DFT results

compound & space group & case & functional & remark & result & experiment \\
\hline
Co8CuIr2Ni & C2, #5 & - & PET-OMat-S (machine-learned potential) & - & bulk modulus 163 GPa & - \\
N5Ta2W3 & Amm2, #38 & - & DFT-r2SCAN & - & longest distance from W to its first shell of neighbours 2.221 Å & - \\
TiRuRhAl & F-43m & - & HSE03 & - & calculated smallest direct gap 0.376 eV & - \\
CuGaMg4 & I422, #97 & - & mBEEF & - & volume 18.7 Å³/atom & - \\
HgMg3S3Te & R3m, #160 & - & PET-MAD-S 1.6 (machine-learned potential) & - & formation energy -1.21 eV/atom & - \\
CdRh2Se4 & C2/m, #12 & - & SevenNet-l3i5 (machine-learned potential) & without LO-TO splitting & highest zone-center phonon 208 cm-1 & - \\
Zr3NbAl2C2 & P3m1 & +1% biaxial strain in the (0001) plane & DFT-HSE06 & - & calculated band gap 0.00 eV & - \\
NbMnNi2 & I4/mmm & on the lattice of MoMnNi2 & MACE-MPA-0 (machine-learned potential) & - & elastic constant C44 132.5 GPa; Poisson's ratio (Hill average) 0.306; longitudinal speed of sound in a polycrystal 6.077 km/s; transverse speed of sound in a polycrystal 3.212 km/s; elastic Debye temperature 463.7 K & - \\
BC3Co8 & C2/m, #12 & (010)-layered antiferromagnetic order & DFT-PBEsol & - & calculated band gap 0.00 eV & - \\
InO4Ta & Cmc21, #36 & - & SevenNet-l3i5 (machine-learned potential) & - & volume 13.7 Å³/atom & InO4Ta (P2/c): volume 11.98 Å³/atom (diffraction) \\
Ca2Pt4Si3Ta & P-4m2, #115 & - & SevenNet-0 (machine-learned potential) & - & bulk modulus 150 GPa & - \\
2H-Te2W & P63/mmc, #194 & - & DFT (LDA) & - & median energy of the optical transitions 3.298 eV & - \\
Ag9NiTa2 & I4/mmm, #139 & I4/mmm configuration, 56% heteroatomic pairs & DFT-HSE06 & - & calculated band gap 0.00 eV & - \\
CoNi5 & C2/m & - & PBEsol+DMFT & - & calculated band gap 0.00 eV & - \\
HfTi7S8 & P-6m2 & - & WC & doubtful: the average over energy may be far from the value at the Fermi level itself, and can even change the other way & density of states within about 0.4 eV of the Fermi level 0.329 states/eV per atom & - \\
Au4FeMnZn2 & P4/mmm, #123 & - & PET-OMat-S (machine-learned potential) & without LO-TO splitting & highest zone-center phonon 190 cm-1 & - \\
S4TeTl2 & C2/m, #12 & - & PET-OMat-S+D3(BJ) (machine-learned potential) & - & lowest optical phonon at the zone centre (negative if imaginary) -27.85 cm⁻¹ & - \\
Ir7Pb6Y4 & Im-3m, #229 & - & r²SCAN+SOC & - & density of states within about 0.4 eV of the Fermi level 0.394 states/eV per atom & - \\
Pd4Sc3Ti & I4/mmm, #139 & +2% isotropic strain within the (001) plane & DFT-r2SCAN & - & strain normal to the (001) plane -2.357 % & - \\
Co2Cu3Pd2 & Imm2, #44 & +2% [100] uniaxial strain & DFT-r2SCAN & - & magnetic moment 0.63 μB/atom & - \\
AlCrNi2 & Pm-3m, #221 & - & DFT-PBEsol & not the ground state & formation energy -0.21 eV/atom & - \\
AuIn & P21/m, #11 & - & DFT-r2SCAN & - & density of states within about 0.2 eV of the Fermi level 0.269 states/eV per atom; mean Fermi velocity 11.78 10⁵ m/s & - \\
AgO6OsTa & P312, #149 & -1% isotropic strain within the (0001) plane & PET-OMat-S (machine-learned potential) & - & energy relative to the unstrained cell 1.917 meV/atom; mean in-plane stress, positive in tension -2.323 GPa & - \\
KH2PO3Se & Cm & +2.4% shear strain between [100] and [010] & mBJ & - & electron effective mass 0.87 m_e & - \\
B2Co3Nb & P6/mmm, #191 & - & TASK & - & density of states within about 0.2 eV of the Fermi level 0.465 states/eV per atom & - \\
Al6ErY2Zn6 & Fmmm, #69 & - & DFT-PBEsol & - & density 5.563 g/cm³; mean distance to the nearest neighbour 2.583 Å; lattice constant a 5.721 Å; lattice constant b 10.93 Å; lattice constant c 17.17 Å; mean distance from the Er site to its 16 nearest neighbours 3.248 Å & - \\
PbFCl-type FLaS & - & +1% isotropic strain within the (001) plane & mBJ & - & calculated band gap 2.46 eV & unstrained FLaS (P4/nmm): band gap 2.71 eV (powder, diffuse reflectance) \\
alpha-cristobalite GeO2 & P41212 & - & PET-OMat-S (machine-learned potential) & - & volume 15.7 Å³/atom & GeO2 (P42/mnm): volume 9.26 Å³/atom (diffraction) \\
Co3FePt3 & R3m, #160 & - & DFT-PBEsol & - & formation energy 0.00 eV/atom & - \\
Br3Cl3K2S & Fmm2, #42 & - & PBE0 & - & calculated band gap 2.93 eV & - \\
Ag3PS4 & Pmn21 & -3.6% uniaxial strain along [010], other dimensions held & GLLB-SC & - & hole mass (harmonic mean over directions) 1.051 m_e & - \\
Fe4Ir3Ni & I4/mmm & - & SevenNet-l3i5 (machine-learned potential) & not the ground state; doubtful: it relaxed to a cell whose proportions differ from the given one's by over 8% & elastic constant C44 109.6 GPa; Poisson's ratio (Hill average) 0.359; longitudinal speed of sound in a polycrystal 4.046 km/s; transverse speed of sound in a polycrystal 1.899 km/s; elastic Debye temperature 268.2 K & - \\